Within EAM (force field), the Pd-Cu compound Pd5Cu (P4/mmm, no. 123) is found to have an elastic constant C44 of 72.86 GPa, a Poisson's ratio (Hill average) of 0.377, a longitudinal speed of sound in a polycrystal of 4.609 km/s, a transverse speed of sound in a polycrystal of 2.050 km/s and an elastic Debye temperature of 283.5 K.

barium calcium titanium oxide (BaCaTi2O6) (Pmm2, no. 25) (-1.2% biaxial strain in the (100) plane) was studied in DFT-HSE06, where its longest distance from Ca to its first shell of neighbours equals 2.894 Å.

TaWNiAl (F-43m) was studied in DFT (LDA), where its formation energy equals 0.00 eV/atom.

Within DFT-r2SCAN, indium copper vanadium sulfide (In2CuVS4) (Amm2, no. 38) is found to have a density of states within about 0.2 eV of the Fermi level of 0.087 states/eV per atom, a spin polarisation near the Fermi level of 65.40 % and a largest spin moment on one atom of 1.865 μB.

the Zr-Co-Ag compound Zr2Co2Ag (P4/mbm, no. 127) was studied in PET-OMat-S (machine-learned potential), where its volume equals 16.5 Å³/atom.

Within MACE-MPA-0 (machine-learned potential), BaOsGeO6 (P-31c) is found to have a volume of 15.2 Å³/atom.

cesium cadmium thallium phosphide (CsCdTlP2) (C2/m, no. 12) (on the lattice of CsCdInP2) was studied in DFT-r2SCAN, where its hole mass (harmonic mean over directions) equals 0.502 m_e.

barium strontium scandium oxide (BaSr2Sc2O6) (I4/mmm, no. 139) was studied in DFT-PBEsol, where its formation energy equals -3.15 eV/atom.

4H-GeC (-4.5% uniaxial strain along [0001]) was studied in DFT (LDA), where its hole mass (harmonic mean over directions) equals 0.407 m_e.

Within DFT (LDA), GaBiSe2Te (P3m1, no. 156) (+0.8% biaxial strain in the (0001) plane) is found to have a volume of 25.5 Å³/atom.

In experiments on C18H8N4O2 (C2/m) at ambient pressure, the volume is 10.04 Å³/atom (296 K, diffraction). C18H8N4O2 (C2/m, no. 12) (at 0.5 GPa) was studied in rVV10, where its volume equals 9.3 Å³/atom.

the Ba-Li-Ag-Sn compound Ba2LiAg3Sn4 (P-4m2, no. 115) was studied in DFT-r2SCAN, where its density equals 6.684 g/cm³, its mean distance to the nearest neighbour equals 2.981 Å, its lattice constant a equals 4.818 Å, its lattice constant c equals 11.56 Å and its mean distance from the Li site to its 4 nearest neighbours equals 2.808 Å.

Within DFT (LDA), the Ti-Co-Ir compound Ti8CoIr (P21/m, no. 11) is found to have a density of states within about 0.4 eV of the Fermi level of 1.325 states/eV per atom.

Within DFT-r2SCAN, barium lead niobium oxide (BaPb2Nb2O8) (R3m, no. 160) is found to have a volume of 17.0 Å³/atom.

In experiments on NiO (NaCl type, Fm-3m), the band gap is 4.0 eV. Within DFT-PBEsol, NiO (Fm-3m) (spins ferromagnetic) is found to have a calculated band gap of 0.00 eV.

Within WC, cubic perovskite CaVO3 (on the lattice of SrVO3) (remark: doubtful: the k-mesh, or the interpolation on it, may be too coarse) is found to have a spin polarisation near the Fermi level of 13.75 % and a largest spin moment on one atom of 0.271 μB.

Within DFT-r2SCAN, the Ta-Nb-Mo compound TaNbMo8 (P4/m, no. 83) (+1% biaxial strain in the (100) plane, other dimensions held) is found to have a mean distance to the nearest neighbour of 2.752 Å, a shortest distance from Ta to its first shell of neighbours of 2.787 Å and a longest distance from Ta to its first shell of neighbours of 2.800 Å.

Sr3Sb2P (P-62m, no. 189) was studied in DFT-r2SCAN, where its formation energy equals -1.17 eV/atom.

Within DFT-HSE06, the Hf-Rh-Pb compound HfRhPb (Pnma, no. 62) (+0.75% uniaxial strain along [100]) is found to have a calculated band gap of 0.00 eV.

In the lab, Bi2Te3 (R-3m) shows a band gap of 0.15 eV (300 K). Within PBEsol0, bismuth telluride (Bi2Te3) (P21/m, no. 11) is found to have a calculated band gap of 1.94 eV.

Within SevenNet-l3i5 (machine-learned potential), zirconium titanium platinum silicide (ZrTiPt2Si2) (P-4m2, no. 115) (remark: without LO-TO splitting) is found to have a highest zone-center phonon frequency of 303 cm-1.

yttrium cobalt arsenide (Y2Co5As2) (P4/mmm, no. 123) (on the lattice of Y2Co5P2) was studied in PBEsol+SOC, where its density of states within about 0.2 eV of the Fermi level equals 0.722 states/eV per atom, its largest spin moment on one atom equals 0.438 μB and its largest orbital moment on one atom, in size equals 0.032 μB.

Au5SnAs2 (Immm) was studied in DFT-r2SCAN, where its volume equals 20.0 Å³/atom.

the Sr-Pd-Ag compound Sr2Pd3Ag4 (Fmmm, no. 69) was studied in DFT-PBEsol, where its density of states within about 0.2 eV of the Fermi level equals 0.321 states/eV per atom.